SrSiN2 (P21/c): theory against experiment

Band gap. Experiment gives 4.2 eV (optical gap, roughly, at an unstated temperature). Calculations give 4.07 eV with HSE06, with r²SCAN's spin-orbit correction, 4.60 eV with GW (G₀W₀@r²SCAN), 3.05 eV with DFT-PBE, 4.58 eV with G₀W₀@r²SCAN, 4.72 eV with an optimally tuned hybrid with spin-orbit coupling, 3.51 eV with SCAN, 3.33 eV with r²SCAN+rVV10, 4.08 eV with DFT-HSE06, 4.94 eV with DD-r²SCANH with spin-orbit coupling, 4.29 eV with HSE06@PBE, 3.40 eV with DFT-r2SCAN, 2.95 eV with DFT-PBEsol, 4.81 eV with evGW0 and 4.80 eV with PBE0.

Volume. In the lab it is 13.71 Å³/atom (150 K, diffraction) and 13.81 Å³/atom (diffraction). Calculations give 13.68 Å³/atom with the RPA on the volume (on r²SCAN's orbitals), 13.63 Å³/atom with DFT-PBEsol, 13.75 Å³/atom with DFT-HSE06, 13.58 Å³/atom with PET-OMat-S+D3(BJ) (machine-learned potential), 13.77 Å³/atom with DFT-r2SCAN, 13.7 Å³/atom with AFQMC on the volume (with the RPA's size correction), 13.63 Å³/atom with r²SCAN+rVV10 and 14.13 Å³/atom with DFT-PBE.